Simulation summary

Experimentally, NbSe2 (P63/mmc) has a volume of 21.44 Å³/atom (diffraction). At the DFT-r2SCAN level, 2H-niobium(IV) selenide [P6_3/mmc] shows an atomic volume of 23.7 Å³/atom.
According to DFT-r2SCAN, Zr3Ti2Mn3 [P6_3/mcm] has an atomic volume of 18.5 Å³/atom.
According to r2SCAN+U+rVV10, HoCoFeCl7 [P6_3mc] has an atomic volume of 27.6 Å³/atom.
At the DFT-r2SCAN level, Ni6Pd8In [P-3] shows an atomic volume of 13.6 Å³/atom.
According to DFT-r2SCAN, Ta3Te [C2/m] (no spin) has an atomic volume of 22.4 Å³/atom.
At the DFT-r2SCAN level, FeNiB [Pnma] shows an atomic volume of 9.0 Å³/atom.
According to r2SCAN+rVV10, CuHfTaTe5 [C2/m] has an atomic volume of 28.5 Å³/atom.
According to DFT-r2SCAN, NiNb2N4 [C2/m] has an atomic volume of 12.2 Å³/atom.